{"formula": "BaLaAu2Sn2", "sg": "P-3m1", "case": "uniaxial strain ε = +1% along [0001]", "xc": "DFT (r2SCAN)", "lattice parameter along the a axis [Å]": 4.812, "c-axis length [Å]": 8.695, "ρ [g/cm³]": 8.642, "mean nearest-neighbour distance [Å]": 3.021, "minimum first-shell distance around Ba [Å]": 3.685, "longest Ba bond length in the first coordination shell [Å]": 4.347}
{"formula": "AgHS", "sg": "Aem2", "case": "biaxially strained by -0.75% in the (100) plane", "xc": "HSE06+D3", "lattice parameter along the a axis [Å]": 4.771, "unit-cell edge length b [Å]": 7.516, "c-axis length [Å]": 6.371, "ρ [g/cm³]": 4.098, "mean nearest-neighbour distance [Å]": 1.689, "minimum first-shell distance around Ag [Å]": 2.368}
{"formula": "WMo2Se2Te4", "sg": "P3m1", "case": "-1% biaxial strain in the (0001) plane", "xc": "r2SCAN+rVV10", "lattice parameter along the a axis [Å]": 3.417, "c-axis length [Å]": 21.58, "ρ [g/cm³]": 7.947, "mean nearest-neighbour distance [Å]": 2.652, "minimum first-shell distance around Te [Å]": 2.699, "longest Te bond length in the first coordination shell [Å]": 2.700}
{"formula": "Ga3P2As", "sg": "P3m1", "xc": "DFT (PBEsol)", "lattice parameter along the a axis [Å]": 3.896, "c-axis length [Å]": 9.544, "ρ [g/cm³]": 4.580, "mean nearest-neighbour distance [Å]": 2.367, "minimum first-shell distance around As [Å]": 2.411, "longest As bond length in the first coordination shell [Å]": 2.445}
{"formula": "Sr2GeI6", "sg": "R-3m", "xc": "r2SCAN+D3(BJ)", "lattice parameter along the a axis [Å]": 4.559, "c-axis length [Å]": 63.33, "ρ [g/cm³]": 4.411, "mean nearest-neighbour distance [Å]": 3.194}
{"formula": "LuRhF6", "sg": "R-3", "xc": "DFT (PBEsol)", "remark": "doubtful", "lattice parameter along the a axis [Å]": 5.401}
{"formula": "W5Cu", "sg": "Cmmm", "xc": "DFT (r2SCAN)", "lattice parameter along the a axis [Å]": 4.501, "unit-cell edge length b [Å]": 9.148, "c-axis length [Å]": 4.502, "ρ [g/cm³]": 17.60, "mean nearest-neighbour distance [Å]": 2.696, "average distance between Cu and its 14 nearest neighbours [Å]": 2.899}
{"formula": "MAX-phase Ti2AlN", "case": "biaxially strained by -1% in the (0001) plane", "xc": "DFT (r2SCAN)", "lattice parameter along the a axis [Å]": 2.948, "c-axis length [Å]": 13.69, "ρ [g/cm³]": 4.407, "mean nearest-neighbour distance [Å]": 2.256, "minimum first-shell distance around Al [Å]": 2.819, "longest Al bond length in the first coordination shell [Å]": 2.948, "measured": "unstrained Ti2AlN (H phase, P63/mmc): density = 4.31 g/cm³ (298 K, from X-ray lattice parameters); unstrained Ti2AlN (P63/mmc): a = 2.989, c = 13.614 Å (powder)"}
{"formula": "AuAgCu", "sg": "Imm2", "xc": "DFT (r2SCAN)", "remark": "doubtful: two programs disagree under PBEsol", "lattice parameter along the a axis [Å]": 2.874}
{"formula": "ordered Hg0.6Zn0.4Te", "sg": "I-4m2", "case": "uniaxial strain ε = +1.2% along [001]", "xc": "DFT (r2SCAN)", "lattice parameter along the a axis [Å]": 4.488, "c-axis length [Å]": 32.43, "ρ [g/cm³]": 6.967, "mean nearest-neighbour distance [Å]": 2.738, "minimum first-shell distance around Te [Å]": 2.676, "longest Te bond length in the first coordination shell [Å]": 2.837}
{"formula": "B2 ruthenium monosilicide", "xc": "DFT (r2SCAN)", "lattice parameter along the a axis [Å]": 2.916, "ρ [g/cm³]": 8.648, "mean nearest-neighbour distance [Å]": 2.525, "average distance between Si and its 8 nearest neighbours [Å]": 2.525, "measured": "a = 2.9 Å (α, CsCl type), density = 8.5 g/cm³ (β, B2)"}
{"formula": "monoclinic aluminum niobate", "case": "biaxially strained by +2% in the (001) plane", "xc": "DFT (r2SCAN)", "lattice parameter along the a axis [Å]": 12.38, "unit-cell edge length b [Å]": 3.842, "c-axis length [Å]": 6.418, "ρ [g/cm³]": 4.208, "mean nearest-neighbour distance [Å]": 1.869, "minimum first-shell distance around O [Å]": 1.793, "measured": "AlNbO4 (C2/m): a = 12.156, b = 3.735, c = 6.489 Å (X-ray powder diffraction, on the paper's own axes)"}
{"formula": "C5H3ClN2O2", "sg": "P1", "case": "2 GPa", "xc": "r2SCAN+D3(BJ)", "lattice parameter along the a axis [Å]": 3.513, "unit-cell edge length b [Å]": 5.651, "c-axis length [Å]": 6.833, "ρ [g/cm³]": 1.998, "mean nearest-neighbour distance [Å]": 1.224, "minimum first-shell distance around H [Å]": 1.079, "measured": "C5H3ClN2O2 (P1): a = 3.76, b = 5.864, c = 7.019 Å (single crystal, 100 K, single-crystal X-ray diffraction, on the paper's own axes)"}
{"formula": "CdPbGeO4", "sg": "Pmc21", "xc": "DFT (r2SCAN)", "lattice parameter along the a axis [Å]": 3.295, "unit-cell edge length b [Å]": 9.926, "c-axis length [Å]": 5.979, "ρ [g/cm³]": 7.747, "mean nearest-neighbour distance [Å]": 2.089, "minimum first-shell distance around Ge [Å]": 1.892}
{"formula": "LaAuGa2", "sg": "R-3m", "case": "biaxially strained by +3% in the (0001) plane", "xc": "DFT (r2SCAN)", "lattice parameter along the a axis [Å]": 4.486, "c-axis length [Å]": 15.74, "ρ [g/cm³]": 8.634, "mean nearest-neighbour distance [Å]": 2.823, "minimum first-shell distance around Ga [Å]": 2.703, "longest Ga bond length in the first coordination shell [Å]": 3.395}
{"formula": "Cu2InBS4", "sg": "I-4", "xc": "hybrid DFT (HSE06)", "lattice parameter along the a axis [Å]": 5.265, "c-axis length [Å]": 10.22, "ρ [g/cm³]": 4.468, "mean nearest-neighbour distance [Å]": 2.108}
{"formula": "CsAuMgTe2", "sg": "Cmme", "case": "biaxially strained by +1.5% in the (010) plane", "xc": "hybrid DFT (HSE06)", "lattice parameter along the a axis [Å]": 7.100, "unit-cell edge length b [Å]": 15.27, "c-axis length [Å]": 6.945, "ρ [g/cm³]": 5.375, "mean nearest-neighbour distance [Å]": 2.930, "minimum first-shell distance around Te [Å]": 2.597}
{"formula": "CePdSb", "sg": "P63/mmc", "xc": "DFT (PBEsol)", "lattice parameter along the a axis [Å]": 4.555, "c-axis length [Å]": 7.778, "ρ [g/cm³]": 8.752, "mean nearest-neighbour distance [Å]": 2.843}
{"formula": "Ga2Al5As2Sb5", "sg": "R3m", "xc": "hybrid DFT (HSE06)", "lattice parameter along the a axis [Å]": 4.259, "c-axis length [Å]": 73.13, "ρ [g/cm³]": 4.479, "mean nearest-neighbour distance [Å]": 2.576, "minimum first-shell distance around Ga [Å]": 2.473, "longest Ga bond length in the first coordination shell [Å]": 2.649}
{"formula": "ordered Cd0.25Zn0.75Se0.75Te0.25", "sg": "P3m1", "case": "uniaxial strain ε = -0.75% along [11-20]", "xc": "DFT (r2SCAN)", "lattice parameter along the a axis [Å]": 4.139, "c-axis length [Å]": 13.83, "ρ [g/cm³]": 5.478, "mean nearest-neighbour distance [Å]": 2.512, "minimum first-shell distance around Cd [Å]": 2.627, "longest Cd bond length in the first coordination shell [Å]": 2.741}
{"formula": "BaNi2Cu3", "sg": "P6/mmm", "xc": "DFT (r2SCAN)", "lattice parameter along the a axis [Å]": 5.236, "c-axis length [Å]": 3.943, "ρ [g/cm³]": 7.900, "mean nearest-neighbour distance [Å]": 2.574}
{"formula": "ordered Sn0.25Ge0.75Se0.75Te0.25", "sg": "Pm", "case": "biaxially strained by -2.4% in the (001) plane", "xc": "r2SCAN+rVV10", "lattice parameter along the a axis [Å]": 4.613, "unit-cell edge length b [Å]": 3.852, "c-axis length [Å]": 11.26, "ρ [g/cm³]": 5.820, "mean nearest-neighbour distance [Å]": 2.618, "minimum first-shell distance around Ge [Å]": 2.545}
{"formula": "GaAl2As2Sb", "sg": "I-4m2", "case": "6 GPa", "xc": "DFT (r2SCAN)", "lattice parameter along the a axis [Å]": 4.029, "c-axis length [Å]": 17.10, "ρ [g/cm³]": 4.728, "mean nearest-neighbour distance [Å]": 2.444, "minimum first-shell distance around As [Å]": 2.419, "longest As bond length in the first coordination shell [Å]": 2.426}
{"formula": "ZrAgIn", "sg": "Cmcm", "xc": "DFT (r2SCAN)", "lattice parameter along the a axis [Å]": 4.759, "unit-cell edge length b [Å]": 8.246, "c-axis length [Å]": 6.248, "ρ [g/cm³]": 8.503, "mean nearest-neighbour distance [Å]": 2.873, "average distance between Ag and its 11 nearest neighbours [Å]": 3.042}